| formula | symmetry | system | theory | remark | result | observed |
|---|---|---|---|---|---|---|
| Sb₄Te₉Y₂ | - | 2D sheet | HSEsol | - | calculated band gap 1.44 eV | - |
| orthorhombic As₂TaW | Pmm2 | -3.6% biaxial strain in the (100) plane | DFT-PBEsol | - | density of electronic states g(E) within roughly 0.2 eV on either side of the Fermi level 0.386 states/eV per atom; mean Fermi speed 4.334 10⁵ m/s; strain energy per atom 52.20 meV atom⁻¹; average in-plane stress (tensile positive) -13.89 GPa | - |
| orthorhombic ordered Hf₀.₅Ti₀.₅Si | Pmmm | - | DFT-PBEsol | - | density of electronic states g(E) within roughly 0.2 eV on either side of the Fermi level 0.518 states/eV per atom; mean Fermi speed 4.335 10⁵ m/s | - |
| TaMo3S5Se3 | P3m1 | +3% biaxial strain in the (0001) plane, other dimensions held | hybrid DFT (HSE06) | doubtful | highest spin magnetic moment among all atomic sites 0.026 μB | - |
| hexagonal Cl₃Y | P6₃/m | at 2 GPa | DFT (r2SCAN) | doubtful | hole effective mass mh* harmonically averaged over directions 2.043 m_e | - |
| cubic C | Fd-3m | -0.5% biaxial strain in the (001) plane | Tersoff (force field) | - | average volume per atom 5.6 Å^3/atom | unstrained C (Fd-3m): volume 5.67 Å³/atom (293 K, diffraction) |
| trigonal Cd₃SSe₂ | P-3m1 | - | DFT-PBE | - | D_calc 6.479 g/cc; mean NN distance 2.812 angstrom; unit-cell parameter a 3.990 angstrom; c-axis length 9.801 angstrom; average of the 6 shortest interatomic distances from the Cd site 2.825 angstrom | - |
| cubic C₃Ge₅ | P-43m | +1% uniaxial strain along [001] | GFN1-xTB (tight binding) | - | min. optical phonon freq. at Γ (imag. as negative) 113.3 1/cm | - |